Simulation summary

Compound & Symmetry & System & Theory & Remark & Result & measured \\
\hline
Sn3Ge2C & P3m1, #156 & - & PET-OMat-S (machine-learned potential) & - & wavenumber of the lowest-lying optical phonon at the Brillouin zone centre (negative if imaginary) 27.61 cm^-1 & - \\
Sn4SSe7 & P3m1, #156 & - & DFT (r2SCAN) & doubtful & DOS within ~0.4 eV of E_F 0.346 states/eV per atom & - \\
RuCoAl2 & P4/mmm, #123 & - & DFT-PBEsol & - & elastic constant C13 143.6 GPa; elastic constant C33 340.4 GPa; elastic constant C44 134.8 GPa; Hill-averaged Poisson ratio 0.258; polycrystalline longitudinal sound velocity 7.065 km s⁻¹; aggregate shear-wave velocity V_S 4.037 km s⁻¹ & - \\
Cd2CrO4 & I4/mmm, #139 & at p = 5 GPa & DFT-PBE & - & volume 12 Å^3/atom & - \\
Mg2In2O5 & P63/mmc, #194 & +2% biaxial strain parallel to (11-20), zero out-of-plane strain & DFT (r2SCAN) & - & E_strain 8.817 meV per atom; average in-plane stress (tensile positive) 5.619 GPa & - \\
Cd2SSe & R3m, #160 & - & PBE+D3(BJ) & - & calculated VBM–CBM gap 0.7 eV & - \\
PtNiSi2 & P21 & +3% biaxial strain in the (001) plane & CHGNet 0.3.0 (machine-learned potential) & - & volume 14 Å^3/atom & - \\
GaAl3N4 & Pm, #6 & - & GW (G0W0@PBE) & - & calculated VBM–CBM gap 4.8 eV & Al0.75Ga0.25N (alloy, wurtzite, P63mc): band gap = 5.25 eV (film, 300 K, deep-UV photoluminescence) \\